DFT results

* CuIn2AsTe2 in I-4m2, tetragonal: DFT-PBEsol (remark: without LO-TO splitting) highest-frequency Γ mode without LO–TO splitting 209 cm-1
* WPt2 in I4/mmm, tetragonal: DFT-r2SCAN (remark: without LO-TO splitting) highest-frequency Γ mode without LO–TO splitting 178 cm-1
* In3GaP3As in Amm2, orthorhombic: DFT-r2SCAN (remark: without LO-TO splitting) highest-frequency Γ mode without LO–TO splitting 338 cm-1
* Cs3RbLi2P2 in Pm, +3% uniaxial strain along [100]: DFT-r2SCAN (remark: without LO-TO splitting) highest-frequency Γ mode without LO–TO splitting 504 cm-1
* MgSc2O4 in Cmce, orthorhombic: DFT-PBEsol (remark: without LO-TO splitting) highest-frequency Γ mode without LO–TO splitting 677 cm-1
* CaPdAlSi2 in I-4m2, tetragonal: AM05 (remark: without LO-TO splitting) highest-frequency Γ mode without LO–TO splitting 464 cm-1
* In7Sn2 in P-31m, trigonal, -0.8% biaxial strain in the (11-20) plane: DFT-HSE06 (remark: without LO-TO splitting) highest-frequency Γ mode without LO–TO splitting 106 cm-1
* LuCoZn in Imma, orthorhombic: DFT-PBEsol (remark: without LO-TO splitting) highest-frequency Γ mode without LO–TO splitting 283 cm-1
* TiFe in Cmmm, orthorhombic, on the lattice of MnFe: DFT-PBEsol (remark: without LO-TO splitting) highest-frequency Γ mode without LO–TO splitting 406 cm-1
* ReB2-type RuB2 in P63/mmc: DFT-HSE06 (remark: without LO-TO splitting) highest-frequency Γ mode without LO–TO splitting 741 cm-1
* wurtzite aluminium nitride, -0.75% biaxial strain in the (11-20) plane: DFT-r2SCAN (remark: without LO-TO splitting) highest-frequency Γ mode without LO–TO splitting 749 cm-1; vs observed: AlN (F-43m): highest zone-centre phonon 646 cm⁻¹ (film, infrared spectroscopic ellipsometry)
* Li2BiSbS4 in P2/m, monoclinic: DFT-PBEsol (remark: without LO-TO splitting) highest-frequency Γ mode without LO–TO splitting 277 cm-1
* ZrNiCuAl in F-43m, cubic, +1.5% biaxial strain in the (001) plane: DFT-r2SCAN (remark: without LO-TO splitting) highest-frequency Γ mode without LO–TO splitting 293 cm-1
* La3In2 in Immm, -3.6% biaxial strain in the (010) plane: DFT-PBEsol (remark: without LO-TO splitting) highest-frequency Γ mode without LO–TO splitting 161 cm-1
* YNiInSi2 in I-4m2, tetragonal: MACE-MPA-0 (machine-learned potential) (remark: without LO-TO splitting) highest-frequency Γ mode without LO–TO splitting 441 cm-1
* TaIr2Cu in I4/mmm, -1.6% biaxial strain in the (001) plane: DFT-HSE06 (remark: without LO-TO splitting) highest-frequency Γ mode without LO–TO splitting 212 cm-1
* Cd2MnTe3 in P63mc, hexagonal: DFT-r2SCAN (remark: not the ground state; without LO-TO splitting) highest-frequency Γ mode without LO–TO splitting 197 cm-1
* ZnTa2O6 in Imm2: MACE-MPA-0 (machine-learned potential) (remark: without LO-TO splitting) highest-frequency Γ mode without LO–TO splitting 890 cm-1
* Zn3STe2 in Imm2: DFT-r2SCAN (remark: without LO-TO splitting) highest-frequency Γ mode without LO–TO splitting 298 cm-1
* CuWS4 in P2/c: DFT-PBEsol (remark: without LO-TO splitting) highest-frequency Γ mode without LO–TO splitting 416 cm-1
* RbCaSbI6 in P312, trigonal: DFT-r2SCAN (remark: without LO-TO splitting) highest-frequency Γ mode without LO–TO splitting 185 cm-1
* In2Ga3As5 in I-4m2, tetragonal: SevenNet-l3i5 (machine-learned potential) (remark: without LO-TO splitting) highest-frequency Γ mode without LO–TO splitting 235 cm-1; vs observed: In0.4Ga0.6As (alloy, F-43m): highest zone-centre phonon 260 cm⁻¹ (far-infrared reflectivity)
* InGa2Al3Sb6 in P3m1, trigonal, at 4 GPa: DFT-PBEsol (remark: without LO-TO splitting) highest-frequency Γ mode without LO–TO splitting 347 cm-1
* TaNbW2 in Fm-3m: DFT-PBEsol (remark: without LO-TO splitting) highest-frequency Γ mode without LO–TO splitting 235 cm-1
* SrAuIn2Ge in I4mm, tetragonal, +1% uniaxial strain along [110]: PET-OMat-S (machine-learned potential) (remark: without LO-TO splitting) highest-frequency Γ mode without LO–TO splitting 181 cm-1
* Ru3RhAl4 in Pmmm, orthorhombic: DFT-PBEsol (remark: without LO-TO splitting) highest-frequency Γ mode without LO–TO splitting 359 cm-1
* ZnSnTeO6 in P312, trigonal, on the lattice of CdSnTeO6: DFT-PBEsol (remark: without LO-TO splitting) highest-frequency Γ mode without LO–TO splitting 606 cm-1
* Ca3CdO4 in Pmmm, orthorhombic, -1.5% biaxial strain in the (001) plane, other dimensions held: DFT-PBEsol (remark: without LO-TO splitting) highest-frequency Γ mode without LO–TO splitting 466 cm-1
* LaPt2Al2 in I4/mmm, tetragonal: MACE-MPA-0 (machine-learned potential) (remark: without LO-TO splitting) highest-frequency Γ mode without LO–TO splitting 300 cm-1
* Li2CrOBr5 in Cm, monoclinic: DFT-r2SCAN (remark: without LO-TO splitting) highest-frequency Γ mode without LO–TO splitting 1083 cm-1
* W2Co3Cu in R-3m, rhombohedral: DFT-PBEsol (remark: without LO-TO splitting) highest-frequency Γ mode without LO–TO splitting 432 cm-1
* CuSi2 in P4/mmm, tetragonal: PET-OMat-S (machine-learned potential) (remark: without LO-TO splitting) highest-frequency Γ mode without LO–TO splitting 260 cm-1